First-principles data

At the r²SCAN level, L10 PtFe shows a density of states within about 0.2 eV of the Fermi level of 0.568 states/eV per atom, a mean Fermi velocity of 5.860 10⁵ m/s, a spin polarisation near the Fermi level of -49.07 % and a largest spin moment on one atom of 3.163 μB. Measurements on PtFe (P4/mmm) find an ordered moment of 2.8 μB (for Fe, by neutron diffraction, on a bulk sample).
According to PBEsol, MoNbS₄ (P-6m2, #187) (uniaxial strain ∥ [11-20]: +1%) has a density of states within about 0.2 eV of the Fermi level of 0.432 states/eV per atom.
At the PBE level, delta-TaN (Fm-3m, #225) shows a density of states within about 0.2 eV of the Fermi level of 0.379 states/eV per atom and a mean Fermi velocity of 9.889 10⁵ m/s.
At the PBE level, AlTi₄GeC₂ (P-6m2, #187) (+2.4% biaxial strain parallel to (0001), zero out-of-plane strain) shows a density of states within about 0.2 eV of the Fermi level of 0.396 states/eV per atom, an energy relative to the unstrained cell of 16.89 meV/atom and a mean in-plane stress, positive in tension of 8.020 GPa.
At the PBE level, Sn₂GeSi (Pmm2, #25) ((001) biaxial strain, ε = +0.5%) shows a density of states within about 0.2 eV of the Fermi level of 0.051 states/eV per atom.
At the rSCAN level, ZrWMo2N4 (P2/m) shows a density of states within about 0.2 eV of the Fermi level of 0.448 states/eV per atom.
At the rSCAN level, Hg4SSeTe2 (P2/m) (remark: doubtful) shows a density of states within about 0.2 eV of the Fermi level of 0.514 states/eV per atom.
At the r²SCAN level, TiZrN₂ (R-3m, #166) shows a density of states within about 0.2 eV of the Fermi level of 0.379 states/eV per atom.
According to PBEsol, Al₂Zr₂HfN₅ (R-3m, #166) (cell parameters taken from HfZr₂V₂N₅) has a density of states within about 0.2 eV of the Fermi level of 0.237 states/eV per atom.
At the rSCAN level, Ni₂Fe₃ (Fmmm, #69) ((001) biaxial strain, ε = -0.5%) shows a density of states within about 0.2 eV of the Fermi level of 0.732 states/eV per atom, a spin polarisation near the Fermi level of -63.37 % and a largest spin moment on one atom of 2.745 μB. In the lab, unstrained Fe0.6Ni0.4 (alloy, Fm-3m) shows an ordered moment of 2.44 μB (polycrystal, for Fe, 298 K, disordered, neutron scattering).
According to PBE, NaLiNb2Se6 (R32) (at 3 GPa) has a density of states within about 0.2 eV of the Fermi level of 0.197 states/eV per atom.
At the TPSS level, Pd5NiGe3 (Amm2) (-2.4% biaxial strain in the (001) plane) shows a density of states within about 0.2 eV of the Fermi level of 0.237 states/eV per atom, an energy relative to the unstrained cell of 9.733 meV/atom and a mean in-plane stress, positive in tension of -4.487 GPa.
At the PBEsol level, In2PBi (R3m) (-1.6% uniaxial strain along [11-20]) shows a density of states within about 0.2 eV of the Fermi level of 0.168 states/eV per atom, a mean Fermi velocity of 3.993 10⁵ m/s, an energy relative to the unstrained cell of 0.966 meV/atom and a uniaxial stress, positive in tension of -0.633 GPa.
At the r²SCAN level, Ti₂LaNaSe₆ (P4/mmm, #123) shows a density of states within about 0.2 eV of the Fermi level of 0.252 states/eV per atom.
At the PBEsol level, AgRhBaAs₂ (I-4m2, #119) ((001) biaxial strain, ε = +1.5%) shows a density of states within about 0.2 eV of the Fermi level of 0.597 states/eV per atom, an energy relative to the unstrained cell of 2.331 meV/atom and a mean in-plane stress, positive in tension of 1.154 GPa.
According to PBEsol, VMg₄N₄ (P-43m, #215) ((110) biaxial strain, ε = -2.4%) has a density of states within about 0.2 eV of the Fermi level of 0.328 states/eV per atom, a spin polarisation near the Fermi level of 97.97 %, a largest spin moment on one atom of 0.945 μB, an energy relative to the unstrained cell of 11.76 meV/atom and a mean in-plane stress, positive in tension of -6.506 GPa.
At the PBE level, WC-type NbN (P-6m2) (+1% uniaxial strain along [0001]) shows a density of states within about 0.2 eV of the Fermi level of 0.106 states/eV per atom, an energy relative to the unstrained cell of 2.293 meV/atom and a uniaxial stress, positive in tension of 6.809 GPa.
According to LAK, PdAuAg6 (P4/mmm) (-2.4% biaxial strain in the (001) plane, other dimensions held) has a density of states within about 0.2 eV of the Fermi level of 0.223 states/eV per atom.
According to PBE, a free-standing 2D crystal of AlGaMnS₄ (+4.5% in-plane uniaxial strain perpendicular to the shortest lattice vector, other dimensions fixed) has a density of states within about 0.2 eV of the Fermi level of 0.239 states/eV per atom, a spin polarisation near the Fermi level of 21.19 %, a largest spin moment on one atom of 3.925 μB, an energy relative to the unstrained cell of 8.772 meV/atom and a uniaxial stress, positive in tension of 3.806 N/m.
According to PBE, a free-standing 2D crystal of GaSb (remark: doubtful) has a density of states within about 0.2 eV of the Fermi level of 0.194 states/eV per atom.
According to r²SCAN, a free-standing 2D crystal of IrO₂ has a density of states within about 0.2 eV of the Fermi level of 0.845 states/eV per atom.
At the LAK level, Ru₂CaBaO₆ (P4/mmm, #123) (at 10 GPa) shows a density of states within about 0.2 eV of the Fermi level of 0.231 states/eV per atom, a spin polarisation near the Fermi level of -70.63 % and a largest spin moment on one atom of 1.476 μB.
At the LDA level, NiPd₂Co (P3m1, #156) shows a density of states within about 0.2 eV of the Fermi level of 1.250 states/eV per atom, a mean Fermi velocity of 2.787 10⁵ m/s, a spin polarisation near the Fermi level of -67.51 % and a largest spin moment on one atom of 1.862 μB.
At the PBE level, InCuAu (Cmcm, #63) ((001) biaxial strain, ε = -2%) shows a density of states within about 0.2 eV of the Fermi level of 0.274 states/eV per atom, an energy relative to the unstrained cell of 5.954 meV/atom and a mean in-plane stress, positive in tension of -2.638 GPa.
According to LDA, NiNbSi (F-43m, #216) has a density of states within about 0.2 eV of the Fermi level of 0.919 states/eV per atom, a mean Fermi velocity of 3.176 10⁵ m/s, a shear modulus (Hill average) of 83.02 GPa, a Young's modulus (Hill average) of 219.9 GPa, an elastic constant C11 of 314.2 GPa and an elastic constant C12 of 155.8 GPa.
According to PBEsol, TiNb (Pm-3m, #221) has a density of states within about 0.2 eV of the Fermi level of 1.957 states/eV per atom, a mean Fermi velocity of 3.921 10⁵ m/s, a shear modulus (Hill average) of 9.00 GPa, a Young's modulus (Hill average) of 26.45 GPa, an elastic constant C11 of 174.3 GPa and an elastic constant C12 of 132.4 GPa. In the lab, Ti0.5Nb0.5 (alloy, β, Im-3m) shows a Young's modulus of 85 GPa (polycrystal, annealed 800 C, water quenched).
According to PBE, SnGe (R-3m, #166) has a density of states within about 0.2 eV of the Fermi level of 0.058 states/eV per atom.
According to revPBE+D3(BJ), Ga₂InN₂As (P3m1, #156) has a density of states within about 0.2 eV of the Fermi level of 0.110 states/eV per atom.
According to WC, AlPdCuAg (F-43m, #216) has a density of states within about 0.2 eV of the Fermi level of 0.324 states/eV per atom and a mean Fermi velocity of 10.81 10⁵ m/s.
According to PBEsol, ScSb₂S₄I (P4/mmm, #123) has a density of states within about 0.2 eV of the Fermi level of 0.216 states/eV per atom.
According to PBEsol, Nb₂TaHfC₄ (P-6m2, #187) (uniaxial strain ∥ [0001]: -0.75%) has a density of states within about 0.2 eV of the Fermi level of 0.315 states/eV per atom.
At the PBE level, α-Ta (at 6 GPa) shows a density of states within about 0.2 eV of the Fermi level of 1.307 states/eV per atom and a mean Fermi velocity of 6.087 10⁵ m/s.